Calculated properties

L12 CoPt3 was studied in revPBE, where its mean atomic volume equals 15 Å3/atom. When it is measured, the volume is 14.06 Å³/atom (diffraction).
Within vdW-DF-cx, CsTmCdTe3 (space group Cmcm) is found to have a mean atomic volume of 36 Å3/atom. Experimentally, CsTmCdTe3 (Cmcm) has a volume of 36.54 Å³/atom (293 K, diffraction).
TmAu2 (space group I4/mmm) was studied in r2SCAN+rVV10, where its mean atomic volume equals 20 Å3/atom. Experimentally, it has a volume of 19.69 Å³/atom (diffraction).
Ca5(BO3)3F (space group Cm) was studied in r2SCAN0, where its mean atomic volume equals 12 Å3/atom. Experimentally, Ca5(BO3)3F (Cm) has a volume of 12.59 Å³/atom (diffraction).